DFT results

According to r2SCAN, diamond-cubic Ge (Fd-3m, cubic) has a bulk modulus of 74 GPa. Experimentally, it has a bulk modulus of 75.8 GPa (diamond cubic). According to PET-OMat-S (machine-learned potential), Ti3Hf2W3Si8 (Pmm2) has a bulk modulus of 155 GPa. According to PET-OMAD-S (machine-learned potential), trigonal NaAgCl2 (P-3m1, trigonal) has a bulk modulus of 35 GPa. According to PET-OMat-S (machine-learned potential), fluorite-type PtAl2 (Fm-3m, cubic) has a bulk modulus of 132 GPa. At the PBE level, zinc-blende ScN shows a bulk modulus of 140 GPa. As measured, ScN (Fm-3m) has a bulk modulus of 221 GPa (powder, synchrotron XRD in a diamond anvil cell to 53.9 GPa). According to LDA, rutile SnO2 (P42/mnm, tetragonal) has a bulk modulus of 194 GPa. Experiment gives it a bulk modulus of 212.3 GPa (cassiterite (rutile structure), 298 K, adiabatic). At the PET-OMat-S (machine-learned potential) level, InB4AlN6 (P3m1) shows a bulk modulus of 241 GPa. At the PBEsol level, rhombohedral TlPb (R-3m, rhombohedral) shows a bulk modulus of 38 GPa. At the PET-OMat-S (machine-learned potential) level, monoclinic InGaNSb (Pm, monoclinic) shows a bulk modulus of 31 GPa. According to MACE-MPA-0 (machine-learned potential), cubic HfNbC2 (Fd-3m, cubic) has a bulk modulus of 305 GPa. According to PET-OMat-S (machine-learned potential), CaMnPb2 (I4/mmm) (remark: not the ground state) has a bulk modulus of 33 GPa. At the PET-MAD-S 1.6 (machine-learned potential) level, orthorhombic LaPt2GeGa (Pmm2, orthorhombic) shows a bulk modulus of 111 GPa. According to MACE-MPA-0+D3(BJ) (machine-learned potential), hexagonal ordered In0.5Ga0.5S (P-6m2, hexagonal) has a bulk modulus of 24 GPa. According to PBE, In2GaNSb2 (P3m1) has a bulk modulus of 48 GPa. According to PBEsol, fcc Cu has a bulk modulus of 168 GPa. As measured, it has a bulk modulus of 140 GPa (fcc). At the AM05 level, cubic Ag (Fm-3m, cubic) shows a bulk modulus of 115 GPa. Experimentally, it has a bulk modulus of 103.6 GPa (fcc, 298 K). According to PET-MAD-S 1.6 (machine-learned potential), BaCd2CTe (P3m1) has a bulk modulus of 51 GPa. According to r2SCAN, rhombohedral ordered Sc0.5In0.5N (R-3m, rhombohedral) has a bulk modulus of 200 GPa. According to rigid-ion Morse (force field), trigonal Ba2SrZr3O9 (P-3m1, trigonal) has a bulk modulus of 181 GPa. At the PET-OMat-S+D3(BJ) (machine-learned potential) level, rhombohedral Hf3Si3N8 (R-3m, rhombohedral) shows a bulk modulus of 232 GPa. According to MACE-MPA-0 (machine-learned potential), monoclinic VNb2TaO8 (P2/m, monoclinic) has a bulk modulus of 154 GPa. According to MACE-MPA-0 (machine-learned potential), monoclinic Sc2MgCdAl2O8 (Pm, monoclinic) has a bulk modulus of 157 GPa. At the PBE level, CdZnPbO4 (Pmma) shows a bulk modulus of 116 GPa. According to PET-MAD-S 1.6 (machine-learned potential), Rb4GaTaF12 (P-3m1) has a bulk modulus of 21 GPa. At the PBEsol level, cubic Li2AgPb (F-43m, cubic) shows a bulk modulus of 47 GPa. According to PBEsol, cubic YHg (Pm-3m, cubic) has a bulk modulus of 74 GPa. At the PET-OMat-S (machine-learned potential) level, tetragonal Fe6MnPt (P4/mmm, tetragonal) shows a bulk modulus of 156 GPa. At the LDA level, tetragonal ordered Zr0.5Ti0.5N (P4/mmm, tetragonal) shows a bulk modulus of 292 GPa. At the SevenNet-l3i5 (machine-learned potential) level, Ir8GeSi7 (R3) shows a bulk modulus of 241 GPa. According to PET-OMAD-S (machine-learned potential), Ti2NbMoAl12 (Pmmm) has a bulk modulus of 116 GPa. According to SevenNet-0 (machine-learned potential), orthorhombic KLaHf2O6 (Pmm2, orthorhombic) has a bulk modulus of 144 GPa. At the MACE-MPA-0 (machine-learned potential) level, cubic Ba2CoWO6 (Fm-3m, cubic) shows a bulk modulus of 116 GPa.